Calculated properties

formula  symmetry  case  method  remark  result  experiment
Cu$_{3}$Ga  Pm$\bar{3}$m, No. 221  -  HSE06  -  volume 12.6 Å³ per atom  -
CdHg$_{5}$S$_{2}$Te$_{4}$  P3m1, No. 156  -  Stillinger-Weber (force field)  -  shear modulus (Hill average) 17.21 GPa; Young's modulus (Hill average) 46.22 GPa; elastic constant C11 74.09 GPa; elastic constant C12 38.13 GPa; elastic constant C13 34.77 GPa; elastic constant C33 77.09 GPa  -
rock-salt SrO  Fm-3m  -  PBEsol  -  Poisson's ratio (Hill average) 0.238; longitudinal speed of sound in a polycrystal 5.834 km/s; transverse speed of sound in a polycrystal 3.420 km/s; elastic Debye temperature 439.7 K  Poisson's ratio = 0.235 (isotropic average of measured elastic constants), longitudinal speed of sound = 5.817 km/s (rock salt, single crystal, 298 K, Hill average from single-crystal constants, ultrasonic pulse), transverse speed of sound = 3.49 km/s (240 K, Hill average of single-crystal elastic constants), Debye temperature = 438.1 K (rock salt, 298 K, from elastic constants, Hill average of single-crystal elastic constants, ultrasonic pulse)
Ga5NP4  Imm2  -  LDA  doubtful: it includes the strain energy of another functional's geometry  formation energy -0.40 eV per atom  -
In5As2Sb3  R-3m  -  HSE12  -  density of states within about 0.2 eV of the Fermi level 0.449 states/eV per atom  -
BaSrMgMoO$_{6}$  F$\bar{4}$3m, No. 216  -  CHGNet 0.3.0 (machine-learned potential)  -  volume 13.4 Å³ per atom  -
Ti$_{2}$CSn  R$\bar{3}$m, No. 166  -  r²SCAN  -  resistivity times mean free path, ρλ (in the basal plane) 9.861 10⁻¹⁶ Ω m²; resistivity times mean free path, ρλ (along c) 19.92 10⁻¹⁶ Ω m²  -
Y$_{2}$AgSi  Amm2, No. 38  -  MACE-MPA-0 (machine-learned potential)  -  volume 23.9 Å³ per atom  -
Au$_{3}$Cu$_{5}$  Cmmm, No. 65  at 12 GPa  PET-MAD-S 1.6 (machine-learned potential)  -  volume 12.9 Å³ per atom  -
Sn$_{2}$SeTe  Pmmn, No. 59  -  PBEsol  -  volume 28.7 Å³ per atom  -
Ga$_{2}$Al$_{2}$As$_{3}$Sb  C2, No. 5  -1% biaxial strain in the (001) plane  HISS  -  calculated smallest direct gap 1.861 eV; energy relative to the unstrained cell 2.187 meV/atom; mean in-plane stress, positive in tension -1.478 GPa  -
ZnBiCl  Cmcm, No. 63  -  PBEsol  doubtful: it includes the strain energy of another functional's geometry  formation energy -0.42 eV per atom  -
Cs$_{3}$K$_{2}$AuSb$_{2}$  R$\bar{3}$m, No. 166  +2.4% biaxial strain in the (0001) plane, other dimensions held  PET-OMAD-S (machine-learned potential)  -  energy relative to the unstrained cell 5.427 meV/atom; mean in-plane stress, positive in tension 0.866 GPa  -
GeHgSe$_{2}$  R3m, No. 160  -  LDA  doubtful: it includes the strain energy of another functional's geometry  formation energy -0.05 eV per atom  -
Nb$_{5}$Ag  Cmmm, No. 65  +3% uniaxial strain along [100]  WC  -  density of states within about 0.2 eV of the Fermi level 0.963 states/eV per atom  -
InAuSb$_{2}$  P3m1, No. 156  -  PET-OMAD-S (machine-learned potential)  -  elastic constant C11 43.59 GPa; elastic constant C12 47.29 GPa; elastic constant C13 51.09 GPa; elastic constant C33 83.62 GPa; elastic constant C44 6.48 GPa  -